Simulation summary

| Compound | Space group | Case | Functional | Remark | Result | experimental value |
|---|---|---|---|---|---|---|
| MgZn2SeTe2 | P3m1, #156 | +1.2% strain applied along the [0001] axis | r2SCAN | - | a 4.275 Å; length of lattice vector c 10.70 Å; crystal density 4.800 g cm⁻³; average nearest-neighbor distance ⟨dNN⟩ 2.609 Å; d_min(Te–first shell) 2.635 Å; first-shell Te bond distance (max.) 2.724 Å | - |
| BFCl2 | Cmcm, #63 | - | HSE06+D3 | doubtful: two programs disagree under rVV10 | a 6.288 Å | - |
| ZrSnO4 | Cmmm, #65 | - | r2SCAN | - | a 6.799 Å; unit cell dimension b 6.866 Å; length of lattice vector c 3.218 Å; crystal density 6.056 g cm⁻³; average nearest-neighbor distance ⟨dNN⟩ 2.074 Å; mean bond length at the Zr site for 6-fold coordination 2.098 Å | - |
| purple plague (AuAl2) | Fm-3m | - | r2SCAN | - | a 6.012 Å; crystal density 7.669 g cm⁻³; average nearest-neighbor distance ⟨dNN⟩ 2.603 Å; mean bond length at the Au site for 8-fold coordination 2.603 Å | a = 6.01 Å (fluorite type), density = 7.5 g/cm³ (C1) |
| GeSiO4 | I41md, #109 | -2% strain applied along the [110] axis | r2SCAN | - | a 6.049 Å; length of lattice vector c 5.560 Å; crystal density 5.380 g cm⁻³; average nearest-neighbor distance ⟨dNN⟩ 1.784 Å; d_min(O–first shell) 1.760 Å; first-shell O bond distance (max.) 1.873 Å | - |
| Ag2CdGeSeTe3 | Cm | - | r2SCAN | - | a 8.778 Å; unit cell dimension b 8.893 Å; length of lattice vector c 7.629 Å; crystal density 5.832 g cm⁻³; average nearest-neighbor distance ⟨dNN⟩ 2.585 Å; interaxial angle β in the conventional cell 124.4 degrees | - |
| Mg6IrRh2Cu3 | C2/m, #12 | pressure: 6 GPa | r2SCAN | - | a 8.610 Å; unit cell dimension b 6.091 Å; length of lattice vector c 6.726 Å; crystal density 7.205 g cm⁻³; average nearest-neighbor distance ⟨dNN⟩ 2.629 Å; d_min(Mg–first shell) 2.627 Å | - |
| MgZn5O6 | P-3m1 | - | r2SCAN | - | a 3.012 Å; length of lattice vector c 14.74 Å; crystal density 6.415 g cm⁻³; average nearest-neighbor distance ⟨dNN⟩ 2.125 Å; d_min(Zn–first shell) 2.132 Å; first-shell Zn bond distance (max.) 2.141 Å | - |
| MnRhCoSi | F-43m, #216 | - | r2SCAN | - | a 5.796 Å; crystal density 8.354 g cm⁻³; average nearest-neighbor distance ⟨dNN⟩ 2.510 Å | - |
| RbK2H2F | I4/mmm | - | r2SCAN | - | a 3.989 Å; length of lattice vector c 16.88 Å; crystal density 2.284 g cm⁻³; average nearest-neighbor distance ⟨dNN⟩ 2.789 Å | - |
| MgPbSn2Te4 | P2/m, #10 | ε_biax = +1.5% in the (001) plane | r2SCAN | - | a 7.834 Å; unit cell dimension b 4.546 Å; length of lattice vector c 7.684 Å; crystal density 6.318 g cm⁻³; average nearest-neighbor distance ⟨dNN⟩ 3.130 Å; d_min(Pb–first shell) 3.208 Å | - |
| Hf2TaSe3Te3 | P3m1, #156 | ε_biax = -3% in the (0001) plane | r2SCAN+D3(BJ) | - | a 3.642 Å; length of lattice vector c 19.88 Å; crystal density 8.419 g cm⁻³; average nearest-neighbor distance ⟨dNN⟩ 2.713 Å; d_min(Se–first shell) 2.603 Å; first-shell Se bond distance (max.) 2.647 Å | - |
| molybdenum triboride (MoB3) | R-3m, #166 | ε_biax = +2.4% in the (0001) plane | r2SCAN | - | a 5.331 Å; length of lattice vector c 9.195 Å; crystal density 5.653 g cm⁻³; average nearest-neighbor distance ⟨dNN⟩ 1.907 Å; d_min(B–first shell) 1.762 Å; first-shell B bond distance (max.) 1.784 Å | - |
| Hg6SeTe5 | P-4m2 | - | PBEsol | - | a 4.577 Å; length of lattice vector c 19.21 Å; crystal density 7.924 g cm⁻³; average nearest-neighbor distance ⟨dNN⟩ 2.783 Å | - |
| BaNi2P2 | I4/mmm, #139 | pressure: 4.5 GPa | r2SCAN | - | a 3.848 Å; length of lattice vector c 11.80 Å; crystal density 6.021 g cm⁻³; average nearest-neighbor distance ⟨dNN⟩ 2.429 Å; d_min(Ba–first shell) 3.294 Å; first-shell Ba bond distance (max.) 4.042 Å | BaNi2P2 (I4/mmm) at ambient pressure: a = 3.947, c = 11.82 Å |
| SiGe | Imm2, #44 | pressure: 2 GPa | r2SCAN | - | a 3.891 Å; unit cell dimension b 6.717 Å; length of lattice vector c 6.727 Å; crystal density 3.805 g cm⁻³; average nearest-neighbor distance ⟨dNN⟩ 2.360 Å; d_min(Si–first shell) 2.352 Å | - |
| Cs2SrPb2Se4 | C2/m, #12 | ε_biax = -1.5% in the (001) plane | r2SCAN | - | a 18.80 Å; unit cell dimension b 4.292 Å; length of lattice vector c 9.153 Å; crystal density 5.492 g cm⁻³; average nearest-neighbor distance ⟨dNN⟩ 2.986 Å; d_min(Cs–first shell) 3.581 Å | - |
| Cs2AgF5 | P4/mmm, #123 | - | r2SCAN | - | a 6.166 Å; crystal density 4.356 g cm⁻³; average nearest-neighbor distance ⟨dNN⟩ 2.290 Å; mean bond length at the Cs site for 10-fold coordination 3.187 Å | - |
| Ta2Te | P4/nmm, #129 | - | r2SCAN+D3(BJ) | - | a 3.440 Å; length of lattice vector c 10.83 Å; crystal density 12.68 g cm⁻³; average nearest-neighbor distance ⟨dNN⟩ 2.872 Å | - |
| SnPb2O4 | P1, #1 | - | r2SCAN+rVV10 | - | a 5.064 Å; unit cell dimension b 5.842 Å; length of lattice vector c 8.378 Å; crystal density 8.053 g cm⁻³; average nearest-neighbor distance ⟨dNN⟩ 2.104 Å; d_min(Pb–first shell) 2.156 Å | - |
| sulfur (S) | C2221, #20 | ε_biax = -0.75% in the (001) plane | HSE06+D3 | - | a 5.382 Å; unit cell dimension b 8.446 Å; length of lattice vector c 4.865 Å; crystal density 1.926 g cm⁻³; average nearest-neighbor distance ⟨dNN⟩ 2.004 Å; d_min(S–first shell) 2.004 Å | unstrained S (orthorhombic F, Fddd): density = 2.08 g/cm³ (298 K) |
| HfSnS4 | I-4, #82 | - | r2SCAN | - | a 5.814 Å; length of lattice vector c 10.38 Å; crystal density 4.028 g cm⁻³; average nearest-neighbor distance ⟨dNN⟩ 2.395 Å | - |
| elpasolite Cs2KScCl6 | Fm-3m | - | r2SCAN | - | a 10.92 Å; crystal density 2.871 g cm⁻³; average nearest-neighbor distance ⟨dNN⟩ 2.812 Å | a = 10.873 Å (elpasolite) |
| Mg2Y2LuIn | P-3m1, #164 | ε_biax = -0.75% in the (0001) plane | r2SCAN | - | a 5.259 Å; length of lattice vector c 6.506 Å; crystal density 5.500 g cm⁻³; average nearest-neighbor distance ⟨dNN⟩ 3.165 Å; d_min(Mg–first shell) 3.138 Å; first-shell Mg bond distance (max.) 3.774 Å | - |